Computed values

A calcium dopant on a magnesium site in tetragonal In2MgZr9 in P4/mmm (1 out of 4) was studied in PET-OMat-S (machine-learned potential), where its substitution energy equals 1.61 eV. A (100) slab of tetragonal Ge2MgPdSr in I-4m2 (8.6 Å thick) was studied in HSE06 hybrid DFT (remark: doubtful), where its density of states within about 0.2 eV of the Fermi level equals 0.373 states/eV per atom. Within HSE06 hybrid DFT, a boron dopant on a copper site in stannite copper zinc germanium sulfide (1 out of 8) is found to have a theoretical gap between filled and empty levels of 0.000 eV. Within DFT (PBEsol), a cadmium dopant on an indium site in cubic Cl6Cs2InK in Fm-3m (1 out of 4) is found to have a theoretical widest gap near the Fermi level of 3.640 eV and a theoretical gap between filled and empty levels of 0.000 eV. tetragonal Ba2CaMg3 in P4/mmm was studied in optB86b-vdW, where its density of states within about 0.4 eV of the Fermi level equals 0.947 states/eV per atom. Within r2SCAN meta-GGA, a strontium dopant on a lanthanum site (site 1 of 2) in tetragonal CaLa5S8 in I-4 (1 out of 10) is found to have a substitution energy of -0.26 eV. A (100) slab of tetragonal NaORb in P4/nmm (6.1 Å thick) was studied in DFT (PBEsol), where its ionization potential equals 2.45 eV. Within r2SCAN meta-GGA, the (110) surface of Y4HfN5 in I4/m (5.3 Å film) is found to have a density of states within about 0.2 eV of the Fermi level of 0.287 states/eV per atom. Within DFT (PBEsol), a neutral missing tantalum atom in cubic Al4ScTa in F-43m (24-atom supercell, referenced to the pure elements) is found to have a formation energy of 1.69 eV. DyPtSb in F-43m was studied in r2SCAN meta-GGA, where its density of states within about 0.4 eV of the Fermi level equals 1.444 states/eV per atom, its spin polarisation near the Fermi level equals -92.05 % and its largest spin moment on one atom equals 4.765 μB. Within DFT-LDA, a nanosheet of rhombohedral At2FLa in R3m (2 monolayers) (remark: doubtful: the result may have an error that comes from the set-up or the analysis) is found to have an electron affinity of 3.90 eV. A slab model of the (010) surface of Ag2F4Pd (thickness t ≈ 9 Å (ordered-cell indices), H substitution at the outermost F sites) was studied in r²SCAN-L, where its ionization potential equals 5.66 eV. Within DFT (PBEsol), tetragonal S2Te3Zn5 in I-4m2 is found to have a mean electron effective mass of 0.10 electron masses. GdTaO4 in P2/c was studied in DFT (PBEsol), where its lattice constant a equals 5.155 Å, its lattice constant b equals 5.476 Å and its lattice constant c equals 5.336 Å. When GdTaO4 (P2/c) is measured, a = 5.17 Å (on the paper's own axes). rhombohedral Ag3AuIn4O8 in R-3m was studied in DFT (PBEsol), where its formation energy equals -1.06 eV per atom. Within DFT-LDA, the neutral lithium interstitial in trigonal Br6Cs2MnSr in P-3m1 (30-atom host supercell) is found to have a net spin moment of the cell of 14 μB and a largest spin moment on one atom of 4.404 μB.